First-principles data

Experimentally, Li3Bi (Fm-3m) has a band gap of 0.7 eV (thermal gap).
Task: estimate the HSE06@PBE result for Li3Bi (P63/mmc).
Answer: computed energy gap 0.83 eV

Experiment gives AlSb (F-43m) a band gap of 1.6 eV (sphalerite, 298 K).
Q: What does HSE06@PBE give for zincblende aluminum antimonide?
A: The computed energy gap is 1.73 eV.

Q: What does DFT (r2SCAN) give for a freestanding sheet of S6 Ta1 Ti1 Zr1?
A: The computed energy gap is 0.00 eV.

Q: What does revPBE+D3(BJ) give for AlGaSb2 (P-4m2)?
A: The computed energy gap is 0.43 eV.

Task: estimate the LAK result for In3PSb2 (I-4m2) (on the lattice of In3AsSb2).
Answer: computed energy gap 0.00 eV

Task: estimate the PBE+rVV10L result for Fe1 Mn1 O3 (R-3, #148).
Answer: computed energy gap 0.00 eV

Task: estimate the rVV10 result for CsCl-type AuLi.
Answer: computed energy gap 0.00 eV

Measurements on unstrained MgO (Fm-3m) find a band gap of 7.8 eV (direct).
Task: estimate the PBE+D3(BJ) result for rocksalt magnesia (-0.75% strain applied along the [110] axis).
Answer: computed energy gap 4.82 eV

Q: What does DFT (LDA) give for Ag1 Ni2 Sn1 (F-43m, #216)?
A: The computed energy gap is 0.00 eV.

Task: estimate the hybrid DFT (HSE06) result for Ga2 In2 S1 Se3 (P3m1, #156) (-3% strain applied along the [11-20] axis).
Answer: computed energy gap 1.45 eV

Task: estimate the PBE0@PBE result for germanium difluoride (P4_2/mnm, #136).
Answer: computed energy gap 4.85 eV

Q: What does HSE06@PBE give for Al2 As1 P1 (R3m, #160)?
A: The computed energy gap is 2.03 eV.

Measurements on unstrained Mo1 S4 W1 (alloy, P63/mmc) find a band gap of 1.4 eV (photoluminescence at ambient conditions).
Task: estimate the hybrid DFT (HSE06) result for Mo1 S4 W1 (P-6m2, #187) (+1% (0001) biaxial strain).
Answer: computed energy gap 1.15 eV

Task: estimate the DFT-PBE result for Al6 As1 P5 (P3m1, #156).
Answer: computed energy gap 1.62 eV

Q: What does DFT-PBEsol give for Ga2 Sc1 Ta1 (Pmn2_1, #31) (in the ScTaSn2 lattice)?
A: The computed energy gap is 0.00 eV.

Task: estimate the DFT-PBEsol result for Al2 Ga3 In1 N6 (P31m, #157).
Answer: computed energy gap 2.09 eV

Q: What does hybrid DFT (HSE06) give for CdZnS2 (P3m1)?
A: The computed energy gap is 2.59 eV.

Q: What does DFT (r2SCAN) give for ScInSn2Al2O8 (Pm) (at 3 GPa)?
A: The computed energy gap is 1.30 eV.

Task: estimate the GW (G0W0 from PBE) result for Ga1 N4 Sc3 (P4/mmm, #123).
Answer: computed energy gap 1.12 eV

Q: What does HSE06@PBE give for As1 Cl1 Li4 (R-3m, #166)?
A: The computed energy gap is 1.06 eV.

Task: estimate the DFT-PBEsol result for a freestanding sheet of O3 Tl4 (biaxial strain ε∥ = -2%).
Answer: computed energy gap 0.87 eV

Task: estimate the DFT (LDA) result for Mn2ZrTiO6 (R3) (+1.5% biaxial strain in the (0001) plane).
Answer: computed energy gap 1.03 eV

Experiment gives unstrained Cu1 In2 Li1 Se4 (alloy, I-42d) a band gap of 1.5 eV.
Task: estimate the hybrid DFT (HSE06) result for Cu1 In2 Li1 Se4 (I-4, #82) (-1.2% (001) biaxial strain).
Answer: computed energy gap 1.38 eV

In the lab, Ga0.6In0.4As (alloy, F-43m) shows a band gap of 0.9 eV (polycrystal, direct, n-type, extrapolated to 0 K, optical absorption).
Q: What does DFT (LDA) give for In2Ga3As5 (Imm2) (-1.6% biaxial strain in the (001) plane)?
A: The computed energy gap is 0.00 eV.